Simulation summary

Hf3 O8 Ti1 (Pmm2)
functional: GGA-PBE
calculated band gap: 2.61 eV

Al3 As2 P1 (P3m1), strained +4.5% in shear between [11-20] and [0001]
functional: DFT-LDA
calculated band gap: 1.04 eV

2H-AlN
functional: B3PW91
calculated band gap: 5.91 eV
measured: band gap = 6.2 eV (2H, 300 K)

Ga1 In3 Se2 Te2 (P3m1), -4.5% [1-100] uniaxial strain, lateral dimensions fixed
functional: HSE03
calculated band gap: 0.99 eV

As2 Ga1 In2 Sb1 (P3m1), strained +5.4% in shear between [1-100] and [0001]
functional: GGA-PBEsol
calculated band gap: 0.00 eV

Cs2Sn2Cl3Br3 (P4mm), +1.6% biaxial strain in the (110) plane, other dimensions held
functional: DFT-LDA
calculated band gap: 0.92 eV
measured: unstrained CsSnCl1.5Br1.5 (alloy, Pm-3m): band gap = 2.26 eV (diffuse reflectance)

Co1 Ru2 Sn1 (P4/mmm)
functional: GGA-PBEsol
calculated band gap: 0.00 eV

S1 Se2 Te1 Ti2 (P3m1), P = 8 GPa
functional: r²SCAN+rVV10
calculated band gap: 0.00 eV

Al1 In1 P2 (P-4m2), under uniaxial strain of +0.5% in the [001] direction
functional: GGA-PBEsol
calculated band gap: 1.48 eV
measured: In0.5Al0.5P (zincblende random alloy, F-43m): smallest direct gap = 2.6 eV (film, low-temperature optical absorption)

MgGeO3 (P4mm), at 0.5 GPa
functional: GW (G0W0@LDA)
calculated band gap: 3.59 eV
measured: MgGeO3 (Pbca) at ambient pressure: optical gap = 5.68 eV (polycrystal, 295 K, diffuse reflectance)

Co1 Sb1 Zr1 (F-43m), at the lattice parameters of ZrCoBi
functional: DFT-LDA
calculated band gap: 1.06 eV

Pb2HfNbO6 (P4mm)
functional: RPBE
calculated band gap: 0.00 eV

Hf1 O4 Ti1 (I-4m2)
functional: GW (G0W0@PBEsol)
calculated band gap: 4.12 eV
measured: Hf1 O4 Ti1 (orthorhombic, Pbcn): optical gap = 3.42 eV (film, annealed, indirect allowed transition, XPS Hf:Ti 0.38:0.62, optical absorption)

Pt2 Si3 V1 (Pmc21), +3% (001) biaxial strain
functional: r²SCAN
calculated band gap: 0.00 eV

Ge2Si3 (C2/m), -1% biaxial strain in the (001) plane
functional: HSE06@PBE
calculated band gap: 0.93 eV

Al1 As1 In2 P2 (P3m1), +3% (0001) biaxial strain, out-of-plane dimension fixed
functional: AM05
calculated band gap: 0.39 eV